Computed values

Within DFT (r2SCAN), OsCu72Si23 (P-6m2) is found to have a total magnetic moment per atom of 0.00 μ_B/atom.
Within DFT (r2SCAN), Sc6Cu5Ge (Immm) is found to have a minimum swap energy ΔE_swap over pairs of unlike atoms of -0.03 eV.
A (321)-oriented surface of A15 Nb3Au was studied in r2SCAN+rVV10, where its work function Φ equals 4.01 eV.
Within DFT (r2SCAN), the (01-12) surface of FeAlO3 (R-3) is found to have a surface energy of 1.49 J/m^2.
Within hybrid DFT (HSE06), LaAsTe (Pnma) is found to have a computed smallest direct band-gap energy Eg,dir of 0.49 eV, a computed energy gap including spin-orbit interaction of 0.40 eV, a ρ of 6.65 g/cm^3 and an energy above the lowest-energy combination of other phases of -51 meV/atom.
TiWRe2 (Fm-3m) was studied in r2SCAN+rVV10, where its total magnetic moment per atom equals 0.00 μ_B/atom.
Ag2MgGeTe4 (I-42m) was studied in G0W0 from r2SCAN (with r2SCAN's spin-orbit coupling added), where its computed spin-orbit-corrected G0W0 minimum direct gap equals 0.66 eV and its computed minimum direct gap minus fundamental gap from G0W0 with spin-orbit coupling equals 0.00 eV.
Ag2HgSnSe2S2 (C2) was studied in the study of doping limits (r2SCAN+rVV10, against HSE06's band edges), where its n-type doping limit below the CBM equals -0.046 eV and its p-type doping limit relative to the valence band maximum equals 0.29 eV.
CuIn5S8 (P-42m) was studied in DFT (r2SCAN), where its ΔHf equals -0.70 eV per atom.
Within DFT (r2SCAN), the (211) surface of Tc3Fe13 (Amm2) is found to have a surface energy of 2.74 J/m^2.
Within DFT (r2SCAN), RuTe8S7O32 (P1) is found to have a rigidity modulus of 16 GPa and an elastic modulus (E) of 40 GPa.
FeTa2S6 (Cm) was studied in r2SCAN+rVV10, where its total magnetic moment per atom equals 0.00 μ_B/atom.
Within the study of adsorption in BEEF-vdW (on RPBE's structures), a (121)-oriented surface of La3Mg4In4 (Immm) is found to have a BEEF-vdW error estimate for E_ads(Cl) of 0.26 eV.
Within r2SCANh, Ga16BiAs11P4 (I-42m) is found to have a total magnetic moment per atom of 0.00 μ_B/atom.
Hg2TeI3 (P21/c) was studied in r2SCAN+D4, where its ΔHf equals -0.31 eV per atom.
A (010)-oriented surface of AgMg2AlS4 (Pmn21) was studied in DFT (r2SCAN), where its surface energy equals 0.57 J/m^2.
MnCu4 (I4/m) was studied in DFT (r2SCAN), where its ρ equals 8.53 g/cm^3, its energy above the lowest-energy combination of other phases equals -1 meV/atom, its cohesive energy per atom equals 3.80 eV per atom and its density of states at the Fermi level equals 0.31 per eV per atom.
LaBN (Cmcm) was studied in DFT (r2SCAN), where its ΔHf equals -1.22 eV per atom.
When Ti2O3 (corundum, R-3c) is measured, the band gap is 0.2 eV (optical conductivity). Within HSEsol, Th2S3-type Ti2O3 (Pnma) is found to have a computed band gap of 0.83 eV.
Zr2Ti2C3 (C2/m) was studied in DFT (r2SCAN), where its mean atomic volume equals 13.4 Å³/atom.
K2RuONCl5 (Pnma) was studied in r2SCAN+rVV10, where its bulk elastic modulus equals 20 GPa.
Bi31RuO32Se16 (P4mm) was studied in DFT (r2SCAN), where its ρ equals 9.34 g/cm^3, its energy above the lowest-energy combination of other phases equals 36 meV/atom, its cohesive energy per atom equals 3.61 eV per atom and its density of states at the Fermi level equals 0.00 per eV per atom.
Within DFT-PBEsol, the (100) surface of Ta8W (I4/mmm) is found to have a surface energy of 2.79 J/m^2.
Within DFT (r2SCAN), IrGa4Al (I4/mcm) is found to have a rigidity modulus of 39 GPa and an elastic modulus (E) of 104 GPa.
Within DFT (r2SCAN), the (101) surface of Ba2SiS4 (P21/m) is found to have a surface energy of 0.38 J/m^2.
Within DFT (r2SCAN), CoPd7Si8 (P-1) is found to have a rigidity modulus of 71 GPa and an elastic modulus (E) of 186 GPa.
Within DFT (r2SCAN), a (211)-oriented surface of Ta4Nb4Ru (I4/mmm) is found to have a surface energy of 2.80 J/m^2.
Within DFT (r2SCAN), Cs4Au4Se7 (Pmc21) (no spin) is found to have a ΔHf of -0.66 eV per atom.
As measured, Ca2SiO4 (Pnma) has a volume of 13.81 Å³/atom (diffraction). Within hybrid DFT (HSE06), γ-Ca2SiO4 is found to have a mean atomic volume of 13.8 Å³/atom.
Within RPBE, a (112)-oriented surface of Pt5InGe (P4/mmm) is found to have a H adsorption energy (RPBE) of -0.56 eV, a S adsorption energy (RPBE) of -1.425 eV and a RPBE adsorption energy of H relative to that of S of 0.86 eV.
Y2Ge2O7 (P-1) was studied in DFT (r2SCAN), where its rigidity modulus equals 55 GPa and its elastic modulus (E) equals 145 GPa.
Na2ZnF4 (Pbam) was studied in hybrid DFT (HSE06), where its ΔHf equals -2.71 eV per atom.